Calculated properties

At the r2SCAN+rVV10 level, Nb₃SeI₆Br in P3m1 shows a first-neighbor distance r(Nb–Se) of 2.53 Å, a first-neighbor distance r(Nb–I) of 2.74 Å and a first-neighbor distance r(Nb–Br) of 2.93 Å.

At the r2SCAN+rVV10 level, Tl₂TiBr₂Cl₄ in C2/m shows a distance to the convex hull of 2 meV per atom, a cohesive energy Ec of 3.50 eV per atom, a D_calc of 5.20 g/cm3 and a formation energy with SOC of -1.477 eV per atom.

At the DFT-r2SCAN level, BaSrSn in Pnma shows a bulk modulus B of 20 GPa.

At the DFT-r2SCAN level, Ba3B2N4 in Immm shows a V/N of 19 Å3/atom. As measured, Ba3B2N4 (P212121) has a volume of 19.25 Å³/atom (diffraction).

According to DFT-r2SCAN, Ba₅Si₃F in I4/mcm has a Ba 5p electron count per atom (filled states) of 6.0, a centre of gravity of the occupied Ba 5p states with respect to the Fermi energy of -13.85 eV, a Si 3p electron count per atom (filled states) of 3.9, a centre of gravity of the occupied Si 3p states with respect to the Fermi energy of -1.07 eV, a F 2p electron count per atom (filled states) of 5.7 and a centre of gravity of the occupied F 2p states with respect to the Fermi energy of -6.62 eV.

According to DFT-r2SCAN, CaLa₃Zn₂ in Pmc2₁ has a reflectivity for light of wavelength 450 nm of 61 %, a reflectivity for light of wavelength 550 nm of 64 %, a reflectivity for light of wavelength 633 nm of 64 % and a reflectivity for light of wavelength 650 nm of 63 %.

According to r2SCAN+rVV10, AgMnP₂Se₆ in C2 has a principal component of the electric field gradient at the phosphorus site of -0.36 ×10²¹ V/m² and a (Vxx − Vyy)/Vzz at the P site of 0.39.

According to DFT-r2SCAN, YRu₄P₃ in P4/mmm has a wavelength at the reflectance minimum of 680 nm and a reflectivity at the bottom of the spectral dip of 41 %.